First-principles data

TiMo3CN [Imm2]
functional: r²SCAN
formation energy: -0.48 eV per atom

Ag4Al4S5O3 [P1]
functional: HSE06
formation energy: -1.29 eV per atom

wurtzite lanthanum nitride
functional: GGA-PBEsol
volume: 21.3 Å³ per atom
expt.: LaN (Fm-3m): volume 18.50 Å³/atom (diffraction)

Zr2V3Mn [R-3m]
functional: PET-OMat-S (machine-learned potential)
bulk modulus: 140 GPa